Calculated properties

When AgInCl₃Br (space group No. 1) is calculated with LDA, the volume per atom is 27.1 Å^3/atom.
We ran GGA-PBEsol on BeMgSn$_2$P$_4$ (space group I$\bar{4}$2m) and found that its volume per atom is 21.9 Å^3/atom.
We ran HSE06 on Cu4ZnAl (space group C2/m) and found that its volume per atom is 12.7 Å^3/atom.
When Ti$_4$ZnAlN$_2$ (space group P$\bar{6}$m2) is calculated with HSEsol, the volume per atom is 12.6 Å^3/atom.
When Pb2CdSnSe4 (space group P2/m) is calculated with HSE06, the volume per atom is 27.2 Å^3/atom.
We ran GFN1-xTB (tight binding) on 4H hexagonal elemental silver and found that its volume per atom is 18.9 Å^3/atom. Experiment gives it a volume of 18.04 Å³/atom (diffraction).
When CsRb$_2$TcO$_4$ (space group I$\bar{4}$) is calculated with r²SCAN, the volume per atom is 22.4 Å^3/atom.
We ran PET-MAD-S 1.6+D3(BJ) (machine-learned potential) on aluminum monoselenide (space group R3m) and found that its volume per atom is 24.9 Å^3/atom.
We ran SevenNet-l3i5 (machine-learned potential) on AgTlSnF$_6$ (space group P312) and found that its volume per atom is 20.4 Å^3/atom.
We ran GGA-PBEsol on SrCaAl$_4$O$_8$ (space group Pm) and found that its volume per atom is 10.7 Å^3/atom.
We ran PET-OMat-S (machine-learned potential) on Sn$_4$Se$_3$Te (space group R$\bar{3}$m) ((0001) biaxial strain, ε = -0.75%) and found that its volume per atom is 28.8 Å^3/atom.
We ran PET-OMAD-S+D3(BJ) (machine-learned potential) on YHBrI (space group P63mc) and found that its volume per atom is 22.2 Å^3/atom.
We ran HISS on In2Au3As5 (space group R3m) and found that its volume per atom is 25.4 Å^3/atom.
We ran HSE06 on InGaS$_2$Se (space group Cm) ((001) biaxial strain, ε = +1.5%) and found that its volume per atom is 26.1 Å^3/atom.
When anti-ThCr2Si2-type Er2BiO2 (space group I4/mmm) is calculated with r²SCAN, the volume per atom is 20.4 Å^3/atom.
When RhCu$_2$In (space group I$\bar{4}$m2) is calculated with LDA, the volume per atom is 13.6 Å^3/atom.